Computed values

BaCaSn2O6 in P4/mmm; DFT-PBE (remark: doubtful); hole mass (harmonic mean over directions) 1.081 m_e
Al6PAs5 in P3m1; GFN1-xTB (tight binding); volume 21.6 Å³/atom
MgTe in F-43m; DFT-PBEsol; volume 33.4 Å³/atom; vs experiment: MgTe (P63mc): volume = 32.42 Å³/atom (diffraction)
CdMg2Se3 in P-3m1; DFT-PBE (remark: without LO-TO splitting); highest zone-center phonon frequency 301 cm-1
ordered W0.5Mo0.5N in Pnnm; DFT-PBE; computed band gap 0.00 eV
ordered Hf0.25Zr0.75Se2 in C2/m, +5.4% shear strain between [100] and [010]; RPBE; density of states within about 0.4 eV of the Fermi level 0.294 states/eV per atom
LaYAl2O6 in I-42m, -4.5% uniaxial strain along [001], other dimensions held; DFT-HSE06; computed smallest direct gap 5.491 eV
In in Pm-3m; DFT-PBEsol; density of states within about 0.2 eV of the Fermi level 0.534 states/eV per atom; mean Fermi velocity 13.45 10⁵ m/s
FeNi3B2 in Fmm2, +1.5% biaxial strain in the (100) plane; DFT-PBE; computed band gap 0.00 eV
CaGd2NdSi8 in P-4m2; PBE+U; formation energy -0.51 eV/atom
Ni6InAs in P4/mmm; rSCAN (remark: doubtful); density of states within about 0.2 eV of the Fermi level 0.590 states/eV per atom
Nb2O5 in Pmmn; LAK; computed smallest direct gap 3.459 eV; vs experiment: Nb2O5 (orthorhombic, Pbam): band gap = 3.5 eV
Tl6TeO6 in R-3, +1.5% uniaxial strain along [1-100]; DFT-r2SCAN; computed smallest direct gap 1.873 eV
ordered CdS0.5Se0.5 in Cm, Cm order with 50% unlike pairs; DFT-PBE; energy relative to the Cm order with 44% unlike pairs -0.985 meV/atom
2H-tin disulfide; r2SCAN+rVV10; computed band gap 1.75 eV; vs experiment: band gap = 2.2 eV (CdI2 type, berndtite)
Y3TlZnP4 in P-43m, +1.6% biaxial strain in the (001) plane; DFT-PBE; static dielectric constant 12.4